Simulation summary

Formula  Symmetry  Case  Theory  Remark  Result  measured
Bi$_{12}$HfO$_{20}$ (bismuth hafnium oxide)  I23, #197  -  r²SCAN  -  E$_{form}$ -1.53 eV/atom  -
Mg$_{3}$HgTeSe$_{3}$  Imm2, #44  -  PBEsol  -  volume per atom 28.4 Å3/atom  -
Ni$_{3}$Au$_{2}$AgBi$_{2}$ intermetallic  Amm2, #38  -  PBEsol  -  electronic density of states near the Fermi level (within about 0.2 eV) 0.538 states/eV per atom  -
C$_{3}$I$_{3}$N$_{3}$  R-3c, #167  -  rVV10  -  E$_{form}$ 0.14 eV/atom  CNI (R3m): formation enthalpy = 166.1 kJ/mol, or 0.5738 eV/atom (298.15 K)
Hf2MoSe6  C2/m  -  rev-vdW-DF2  -  E$_{form}$ -0.97 eV/atom  -
calcium metagermanate wollastonite  -  (001) biaxial strain, ε = +1.6%  PBEsol  -  average electron effective mass 0.44 m0  -
Co$_{4}$AuSn$_{5}$ intermetallic  P4/mmm, #123  -  r²SCAN  doubtful: two programs disagree under PBEsol  optical constant n at 589 nm 3.104; k at 589 nm 3.764; k at 193 nm 2.665  -
SiP  C2/m  -  HSE06+D3(BJ)  -  calculated energy gap 1.63 eV  SiP (Cmc21): band gap = 1.71 eV
UAsTe  P4/nmm, #129  -  r²SCAN  doubtful; without LO-TO splitting  highest phonon wavenumber at q = 0 (without LO–TO splitting) 180 cm⁻¹  -
Y$_{2}$TiAu$_{6}$ intermetallic  P6/mmm, #191  -  PBEsol  without LO-TO splitting  highest phonon wavenumber at q = 0 (without LO–TO splitting) 180 cm⁻¹  -
NbW$_{2}$Mo$_{4}$ intermetallic  C2/m, #12  at 12 GPa  r²SCAN  -  a-axis length 18.02 Å; cell parameter along the b axis 4.434 Å; cell parameter along the c axis 2.714 Å; mass density 13.00 g cm⁻³; mean NN distance 2.693 Å; shortest bond length from Mo to its first coordination sphere 2.681 Å  -
Co5CuAl6  Cmmm  -  PBEsol  -  aggregate compressional wave velocity V$_{P}$ 6.730 km s⁻¹; polycrystalline transverse sound velocity 3.547 km s⁻¹; Debye temperature from elastic constants 522.8 K  -
Ir$_{3}$NiGe$_{4}$ (iridium nickel germanide)  Pm, #6  -  MACE-MPA-0 (machine-learned potential)  -  modulus of rigidity (Hill average) 65.53 GPa; Young's modulus (Voigt–Reuss–Hill average) 172.8 GPa; polycrystalline Poisson's ratio ν (Hill average) 0.319; aggregate compressional wave velocity V$_{P}$ 4.447 km s⁻¹; polycrystalline transverse sound velocity 2.294 km s⁻¹; Debye temperature from elastic constants 307.1 K  -
Nb$_{15}$Co intermetallic  Cmmm, #65  -  r²SCAN  -  volume per atom 17.5 Å3/atom  -
Sc$_{3}$CAs  Cmcm, #63  -  PBEsol  -  E$_{form}$ -0.93 eV/atom  -
CaCe$_{3}$Se$_{4}$ (calcium cerium selenide)  Cmmm, #65  -  PBEsol  -  magnetization M 0.36 μB per atom  -
Ir7Ga3  C2/m  -  PBEsol  -  E$_{form}$ -0.02 eV/atom  -
MgAuCl$_{3}$ (magnesium gold chloride)  R-3, #148  using the MgAgCl$_{3}$ cell parameters  PBEsol  -  calculated energy gap 2.25 eV  -
Pt$_{7}$LiCu$_{4}$ intermetallic  Pmm2, #25  using the Ni$_{7}$LiCu$_{4}$ cell parameters  PBEsol  -  electronic density of states near the Fermi level (within about 0.4 eV) 0.508 states/eV per atom  -
YGa$_{6}$As$_{7}$ (yttrium gallium arsenide)  R3m, #160  -  HSE06  -  calculated minimum direct band gap 1.181 eV  -
C17H22O5S  P1  at 6 GPa  optB86b-vdW  -  hole eff. mass (directional harmonic avg.) 2.743 m0  -
Ga$_{3}$AlAs$_{4}$ (gallium aluminum arsenide)  P3m1, #156  -  HSE06  -  calculated minimum direct band gap 1.478 eV  Ga0.75Al0.25As (alloy, F-43m): band gap = 1.81 eV (film, 300 K, direct, reflectivity)
PuGa intermetallic  I4/mmm, #139  -  r2SCAN+SOC  -  magnetization M 2.64 μB per atom  -
Zr$_{6}$AuSn intermetallic  Pm-3, #200  -  r²SCAN  -  polycrystalline Poisson's ratio ν (Hill average) 0.263; aggregate compressional wave velocity V$_{P}$ 4.910 km s⁻¹; polycrystalline transverse sound velocity 2.785 km s⁻¹; Debye temperature from elastic constants 331.4 K  -
Ni3In  P63/mmc  at 8 GPa  LDA  -  magnetization M 0.07 μB per atom  -
Si5Sn  Cmmm  -  r²SCAN  -  electronic density of states near the Fermi level (within about 0.2 eV) 0.442 states/eV per atom  -
Fe$_{3}$Ir intermetallic  P4/mmm, #123  (001) biaxial strain, ε = +1.2%  r²SCAN  -  calculated energy gap 0.00 eV  -
Cu3AuS2  R32  -  HSE12s  -  calculated energy gap 2.18 eV  -
CuGa4MnSe8  R3m  -  r²SCAN  -  mass density 5.656 g cm⁻³; mean NN distance 2.460 Å; a-axis length 7.544 Å; cell parameter along the c axis 18.39 Å; mean first-shell distance at the Ga site 2.573 Å  -
V4Mn5O12  C2/c  -  PBEsol+SOC  -  electronic density of states near the Fermi level (within about 0.4 eV) 0.641 states/eV per atom; largest atomic spin magnetic moment 4.304 Bohr magnetons; maximum absolute m$_{orb}$ over all atomic sites 0.043 Bohr magnetons  -
Ti3VC2P2  P-3m1  -  r2SCAN+rVV10  doubtful: it includes the strain energy of another functional's geometry  relative energy E$_{rel}$ (reference: P3m1 ordering) -0.124 meV per atom  -
IrTl$_{2}$SbO$_{8}$  Cmmm, #65  -  PBEsol  -  calculated energy gap 0.00 eV  -